Calculated properties

Task: estimate the WC result for Zr6MnAu in Cmmm (remark: doubtful: it includes the strain energy of another functional's geometry).
Answer: E − E(I4/mmm ordering) -48.26 meV atom⁻¹

Q: What does DFT (PBEsol) give for monoclinic gallium indium aluminum nitride GaInAl2N4 in C2/m (under uniaxial strain of -1.5% in the [001] direction)?
A: The E(ε) − E(0) is 2.642 meV atom⁻¹ and the σ (uniaxial, tension positive) is -5.816 GPa.

Task: estimate the DFT (r2SCAN) result for orthorhombic Zr-Co-Li compound Zr2Co2Li in Immm (under uniaxial strain of -3% in the [010] direction).
Answer: E(ε) − E(0) 6.300 meV atom⁻¹ and σ (uniaxial, tension positive) -4.118 GPa

Task: estimate the optB88-vdW result for In4Al2P3As3 in P3m1 (on the lattice of In4Ga2P3As3).
Answer: calculated electronic band gap 0.4 eV

Task: estimate the MACE-MPA-0 (machine-learned potential) result for monoclinic Fe-Pd compound Fe2Pd5 in C2/c.
Answer: formation energy -0.1 eV per atom

Q: What does BLYP give for orthorhombic gold silver indium antimonide Au3AgIn3Sb2 in C222_1?
A: The D(E) averaged from about 0.4 eV below to about 0.4 eV above EF is 0.355 states/eV per atom.

Task: estimate the AK13 result for orthorhombic MgHF in Ima2.
Answer: calculated electronic band gap 7.8 eV

Task: estimate the DFT (r2SCAN) result for rhombohedral Pt-Ni-Cd compound PtNi2Cd4 in R-3m.
Answer: calculated electronic band gap 0.0 eV

Q: What does PET-MAD-S 1.6 (machine-learned potential) give for trigonal Zr-Au-Mg compound Zr2Au4Mg3 in P-3m1?
A: The formation energy is -0.5 eV per atom.

Q: What does LDA (VWN) give for tetragonal V-Cr-Fe compound V4CrFe3 in P4/mmm?
A: The D(E) averaged from about 0.2 eV below to about 0.2 eV above EF is 1.223 states/eV per atom, the spin polarization near the Fermi level is 36.81 % and the max. atomic spin moment ms is 0.735 μ_B.

Task: estimate the r2SCAN+D3(BJ) result for triclinic C32H22CuN8O4S4 in P1 (pressurized to 4 GPa) (remark: doubtful).
Answer: harmonic mean of the directional hole effective masses 1.990 m0

Q: What does RS-DDH give for triclinic C14H14N4O4 in P-1?
A: The calculated direct band gap is 4.636 eV.

Task: estimate the MACE-MPA-0 (machine-learned potential) result for monoclinic Bi2Ag2Sr2Se3S3 in Pm.
Answer: formation energy -0.9 eV per atom

Task: estimate the HSEsol result for NiAs-type NbS.
Answer: volume 15 A^3/atom
As measured, it has a volume of 15.42 Å³/atom (diffraction).

Q: What does DFT (r2SCAN) give for orthorhombic La-Ru-Ni compound La4RuNi3 in Pmm2 (remark: doubtful: it relaxed to a cell whose proportions differ from the given one's by over 8%)?
A: The θD^el is 152.2 K.

Task: estimate the HISS result for monoclinic Ge8Cd2SeS5Te4 in Cm.
Answer: calculated direct band gap 1.458 eV

Q: What does DFT (r2SCAN) give for orthorhombic ordered Sn0.25Si0.75O2 in Immm?
A: The calculated direct band gap is 4.525 eV.

Q: What does hybrid DFT (HSE06) give for trigonal Al5InAs4P2 in P3m1 (pressurized to 6 GPa)?
A: The calculated direct band gap is 2.685 eV and the median optical transition energy is 5.664 eV.

Q: What does DFT (PBEsol) give for Ba3CaCo2O8 in P-3m1 (remark: not the ground state)?
A: The max. atomic spin moment ms is 2.975 μ_B.

Task: estimate the DFT (r2SCAN) result for monoclinic gadolinium tantalum sulfide GdTaS4 in C2/c.
Answer: volume 22 A^3/atom

Task: estimate the DFT (r2SCAN) result for Rh2Pt4In7Sn in Pm (-0.8% uniaxial strain along [100]).
Answer: longest center-to-vertex distance in the Rh coordination polyhedron 2.787 Å and ⟨ε⊥⟩ 0.365 %

Task: estimate the hybrid DFT (HSE06) result for α-NbO2 in I41/a (-1% biaxial strain in the (001) plane).
Answer: strain perpendicular to the (001) plane 0.929 %

Q: What does DFT (LDA) give for anticotunnite Li2O (+3% (100) biaxial strain)?
A: The calculated direct band gap is 5.144 eV.

Task: estimate the hybrid DFT (HSE06) result for tetragonal Ir-Co compound Ir3Co in I4/mmm (+2% uniaxial deformation along [001], cell otherwise fixed).
Answer: D(E) averaged from about 0.2 eV below to about 0.2 eV above EF 0.561 states/eV per atom, spin polarization near the Fermi level -15.64 % and max. atomic spin moment ms 2.301 μ_B